Simulation summary

1. CoB (space group Pnma): revPBE formation energy -0.4 eV per atom
2. CuFeS2 (space group I-42d): PBE (remark: without LO-TO splitting) highest zone-center phonon frequency 357 cm⁻¹
3. CsLiSO4 (space group Pnma): SCAN volume 16 Å³ per atom [measured: volume = 16.25 Å³/atom (diffraction)]
4. Ba4B11O20F (space group Cmc21), on the r2SCAN structure: DD-RSH-CAM with spin-orbit coupling calculated least direct gap 9.13 eV
5. ZnTe: LDA highest phonon at Γ with LO-TO splitting 210 cm⁻¹, LO phonon at Γ 210 cm⁻¹ [measured: zone-centre LO phonon = 200 cm⁻¹]
6. B2 LaMg (space group Pm-3m): RPBE formation energy -0.1 eV per atom [measured: formation enthalpy = -24.3 kJ/mol (298 K)]
7. tetragonal CsAuBr3 perovskite: MS2 formation energy -0.9 eV per atom
8. HoPO4 (space group I41/amd): r²SCAN, harmonic highest phonon at Γ with LO-TO splitting 1189 cm⁻¹
9. KCl: B3LYP formation energy -2.2 eV per atom [measured: formation enthalpy = -104.9 kcal/mol (298 K)]
10. cubic Ba2YTaO6: revPBE electronic permittivity 4.56
11. Mn2Al3Si3O11(OH)3 (space group P21/m): RPBE (remark: in its own antiferromagnetic order) net magnetic moment 0.0 μB per atom
12. Mn3Al2Si3O12 (space group Ia-3d): vdW-DF-cx isotropic shear modulus 84.5 GPa, isotropic Young's modulus 217 GPa, isotropic Poisson's ratio 0.284, elastic constant C11 286 GPa, elastic constant C12 108 GPa, elastic constant C13 108 GPa [measured: shear modulus = 96.3 GPa (spessartite, garnet, single crystal, 298 K, 95 mol% spessartite), Poisson's ratio = 0.274 (garnet, 298 K, Hill average from single-crystal constants, resonance), C11 = 310 GPa (295 K, Brillouin scattering), C12 = 113.5 GPa (spessartite, garnet, single crystal, 298 K, 95 mol% spessartite)]